Simulation summary

CdSb₂S₄ (space group No. 166) / vdW-DF-C09 / conduction-band effective mass: 0.23 m₀
Au₂ZnO₄ (space group No. 88) / rev-vdW-DF2 / conduction-band effective mass: 1.36 m₀
ZrCo₅NiGe₆ (space group No. 35), (010) in-plane biaxial strain of -1% / GGA-PBEsol / calculated energy gap: 0.0 eV
hafnium triselenide (HfSe₃) (space group No. 11), under uniaxial strain of +1.5% in the [010] direction / r2SCAN+D3(BJ) / strain energy: 2.131 meV/atom / uniaxial stress (tension positive): 1.963 GPa
C₂H₆Cl₅TaTe (space group No. 36), +1.8% shear deformation between [010] and [001] / revPBE0 / calculated energy gap: 3.6 eV
NaSr₄Ta₃O₁₂ (space group No. 229) / r2SCAN meta-GGA / conduction-band effective mass: 0.77 m₀
Ca₄RhIn₃ (space group No. 25) / SevenNet-l3i5 (machine-learned potential) (remark: without LO-TO splitting) / highest phonon wavenumber at q = 0 (without LO–TO splitting): 192 cm-1
CsCr5Se8 (space group C2/m) / TASK / largest single-site spin moment (m_max): 3.497 μ_B
TiAg₂Al (space group No. 123) / DFT-LDA / magnetic moment: 0.0 μB per atom
tin difluoride (SnF₂) (space group No. 129) / PET-OMAD-S (machine-learned potential) / volume per atom: 15 A^3/atom; vs experiment: SnF2 (P212121): volume 18.11 Å³/atom (diffraction)
CoNi2In (space group P4/mmm) / GGA-PBEsol / electronic DOS in a window of about ±0.2 eV centered on the Fermi energy: 1.245 states/eV per atom / mean magnitude of the group velocity on the Fermi surface: 1.953 10⁵ m/s / degree of spin polarisation around EF: -60.22 % / C11: 167.4 GPa / C12: 181.0 GPa / C13: 157.6 GPa
Mg₂SSe (space group No. 156) / GGA-PBEsol / ρ_calc: 2.731 g/cm^3 / average nearest-neighbor distance ⟨dNN⟩: 2.478 Å / lattice parameter a: 4.119 Å / c-axis lattice parameter: 6.606 Å / average nearest-neighbor distance at the 4-coordinate Mg site: 2.509 Å
MgZn₆S₆Se (space group No. 160), under an applied pressure of 1 GPa / HSE06 hybrid DFT / volume strain εV: -1.347 %
Si2CGe (space group Pmc21), -1% biaxial strain in the (100) plane / r2SCAN-L / volume per atom: 15 A^3/atom
Ga₃AlN₃P (space group No. 44), Cm ordered phase, 42% dissimilar pairs / r2SCAN meta-GGA / ρ_calc: 4.845 g/cm^3 / average nearest-neighbor distance ⟨dNN⟩: 1.998 Å / lattice parameter a: 6.678 Å / b: 6.706 Å / c-axis lattice parameter: 9.465 Å
MgAuSb (space group No. 216) / GW (G0W0 from PBEsol) / electronic DOS in a window of about ±0.2 eV centered on the Fermi energy: 0.164 states/eV per atom / mean magnitude of the group velocity on the Fermi surface: 6.882 10⁵ m/s
GeSeO (space group P31) / PET-MAD-S 1.6 (machine-learned potential) / bulk modulus B: 35 GPa
HfTiZr4In4 (space group P4/m) / PET-OMat-S (machine-learned potential) / ΔHf: -0.1 eV/atom
SnO2 (space group Fm-3m), on the lattice of PbO2 / TM / electronic DOS in a window of about ±0.2 eV centered on the Fermi energy: 0.306 states/eV per atom / mean magnitude of the group velocity on the Fermi surface: 1.605 10⁵ m/s
LaB₄C₄ (space group No. 187) / HSE06 hybrid DFT / electronic DOS in a window of about ±0.2 eV centered on the Fermi energy: 0.293 states/eV per atom
NiSi2 (space group Pnnm) / r2SCAN meta-GGA / volume per atom: 13 A^3/atom; vs experiment: NiSi2 (Fm-3m): volume 13.17 Å³/atom (diffraction)
VPt (space group Pm-3m), on the lattice of TiPt / WC / calculated energy gap: 0.0 eV
Li₁₀Zn₄O₉ (space group No. 137), (001) in-plane biaxial strain of +1% / HSE06 hybrid DFT / lattice parameter a: 9.783 Å / c-axis lattice parameter: 4.589 Å / ρ_calc: 3.591 g/cm^3 / average nearest-neighbor distance ⟨dNN⟩: 1.929 Å / shortest Zn–neighbor distance in the first coordination shell: 1.981 Å / distance from zinc to the furthest atom in its first coordination sphere: 2.010 Å
C₅FeO₅ (space group No. 15), under an applied pressure of 0.5 GPa / LDA+U (remark: doubtful) / hole eff. mass (directional harmonic avg.): 5.613 m₀
Ta₇W₅ (space group No. 65) / EAM (force field) / lowest q = 0 optical phonon frequency ν_opt (minus sign if imaginary): 80.11 cm-1
Ti₂FeIr₂PdZnGa (space group No. 24), under uniaxial strain of +1.2% in the [100] direction / GGA-PBEsol / lattice parameter a: 5.828 Å / b: 5.889 Å / c-axis lattice parameter: 12.73 Å / ρ_calc: 11.82 g/cm^3 / average nearest-neighbor distance ⟨dNN⟩: 2.580 Å / shortest Zn–neighbor distance in the first coordination shell: 2.590 Å
TiMnFePt (space group Pmmm), -1.2% uniaxial strain along [001] / PBEsol+DMFT / maximum long-time d-shell magnetic moment in the paramagnetic phase: 3.057 μ_B / maximum equal-time d-shell moment: 3.331 μ_B
Sc2Hg3Sb4 (space group P-43m), +1.2% uniaxial strain along [110] / GGA-PBEsol / hole eff. mass (directional harmonic avg.): 0.110 m₀ / strain energy: 0.367 meV/atom / uniaxial stress (tension positive): 0.328 GPa
Lu₂Cu₂SrPbSe₆ (space group No. 38) / HSE06 hybrid DFT / volume per atom: 24 A^3/atom
V₁₀Ru (space group No. 12), (001) in-plane biaxial strain of +2% / HSE06 hybrid DFT / volume per atom: 13 A^3/atom
PoCl2 (space group P4/mmm), started as P4/mmm / PBEsol+SOC / electronic DOS in a window of about ±0.2 eV centered on the Fermi energy: 0.285 states/eV per atom / mean magnitude of the group velocity on the Fermi surface: 6.588 10⁵ m/s
anti-Ruddlesden–Popper Ca₄As₂O / evGW0@r2SCAN / calculated smallest direct gap: 2.941 eV